Simulation summary

PET-MAD-S 1.6 (machine-learned potential) gives δ′-dititanium nitride (+2.4% uniaxial strain along [001]) a V/N of 13 Å³ per atom. Experimentally, unstrained Ti2N (I41/amd) has a volume of 12.58 Å³/atom (diffraction). PET-OMat-S (machine-learned potential) predicts that potassium tungsten oxide (K4WO5) (I4) (+1% biaxial strain in the (110) plane) has a V/N of 19 Å³ per atom. MACE-MPA-0 (machine-learned potential) gives tungsten molybdenum nitride (W5MoN6) (P3m1) (+1% biaxial strain in the (0001) plane) a V/N of 12 Å³ per atom. PBEsol predicts that palladium platinum cadmium sulfide (Pd2PtCd2S8) (C2/m) has a V/N of 20 Å³ per atom. PBEsol gives magnesium mercury telluride (MgHg5Te6) (P3m1) a V/N of 34 Å³ per atom. SevenNet-0 (machine-learned potential) gives cadmium tin diphosphide chalcopyrite a V/N of 26 Å³ per atom. MACE-MPA-0 (machine-learned potential) gives BiLu4SbS4 (P4/mmm) (remark: doubtful: it relaxed to a cell whose proportions differ from the given one's by over 8%) a V/N of 26 Å³ per atom. EAM (force field) predicts that Co4Ag3 (R-3m) (-1.5% uniaxial strain along [11-20]) has a V/N of 14 Å³ per atom.